Calculated properties

Formula, Symmetry, System, Theory, Remark, Result, experimental value
AuBa2, P-3m1, -, optB86b-vdW, without LO-TO splitting, highest Γ-point phonon frequency 89 cm^-1, -
HgSrF4, P4/mmm, -, HSE06+BSE, -, binding energy of the lowest Q = 0 exciton 1.398 eV; refractive index n at 589 nm with electron-hole interaction 1.711, -
MgMn3STe3, Amm2, -, DFT-PBEsol, not the ground state, magnetization M 1.87 Bohr magnetons per atom, -
PbBeS2, Pmc2_1, -, DFT-PBEsol, -, theoretical minimum vertical band gap 1.436 eV, -
Ti2ZrSe6, P-3m1, under uniaxial strain of -1.2% in the [1-100] direction, rVV10, -, theoretical bandgap energy 0.00 eV, -
NiTiSi, C2/m, -, SevenNet-0 (machine-learned potential), -, V/N 13.4 A^3/atom, NiTiSi (Pnma): volume 13.19 Å³/atom (diffraction)
Sn3Hf2S10, P-3m1, sheared by +3.6% between the [11-20] and [0001] axes, DD-r2SCANH+SOC, -, theoretical bandgap energy 2.19 eV, -
GaInPSb, Pmm2, -, DFT-PBEsol, -, V/N 26.8 A^3/atom, -